Simulation summary

r²SCAN run on cubic intermetallic WZn7 [Fm-3m, cubic] finished: volume per atom = 14.2 Å³/atom
r²SCAN run on Ta3NbAs4 [C2] finished: volume per atom = 17.4 Å³/atom
HSE06 run on rhombohedral scandium gold sulfide (ScAuS2) [R-3m, rhombohedral] finished: volume per atom = 23.0 Å³/atom
PET-OMat-S (machine-learned potential) run on tetragonal intermetallic TiAuAg2 [I4/mmm, tetragonal] finished: volume per atom = 17.2 Å³/atom
PBEsol run on monoclinic Na4GaI3Cl2 [Cm, monoclinic] finished: volume per atom = 29.0 Å³/atom
PBEsol0 run on rhombohedral Pb2Sn2SeTe3 [R3m, rhombohedral], (0001) biaxial strain, ε = +0.5% finished: volume per atom = 31.0 Å³/atom
HSE06 run on cubic double perovskite strontium aluminum niobate, (111) biaxial strain, ε = +1% finished: volume per atom = 11.9 Å³/atom
rigid-ion Morse (force field) run on orthorhombic barium metatitanate [C222_1, orthorhombic] (remark: doubtful) finished: volume per atom = 13.3 Å³/atom; vs experimental value: BaTiO3 (R3m): volume 12.85 Å³/atom (diffraction)
HSE06 run on rhombohedral In5NP4 [R3m, rhombohedral] finished: volume per atom = 23.5 Å³/atom
PET-OMAD-S (machine-learned potential) run on cubic intermetallic HfAuAl [F-43m, cubic] finished: volume per atom = 20.1 Å³/atom
SCAN run on trigonal Ga3SbTe2 [P-3m1, trigonal] finished: volume per atom = 24.4 Å³/atom
LDA run on zinc-blende aluminum monophosphide [F-43m, cubic], (111) biaxial strain, ε = -1.6% finished: volume per atom = 19.6 Å³/atom
r²SCAN run on trigonal barium lanthanum palladium phosphide (BaLaPd2P2) [P-3m1, trigonal], at a pressure of 1.5 GPa finished: volume per atom = 22.4 Å³/atom
LDA run on rhombohedral SbAlO3 [R3m, rhombohedral] finished: volume per atom = 10.9 Å³/atom
PET-MAD-S 1.6 (machine-learned potential) run on monoclinic calcium zinc cadmium silicide (Ca2ZnCdSi2) [C2/m, monoclinic] finished: volume per atom = 22.4 Å³/atom
MACE-MPA-0 (machine-learned potential) run on CaCd3O4 [Cmmm] finished: volume per atom = 13.7 Å³/atom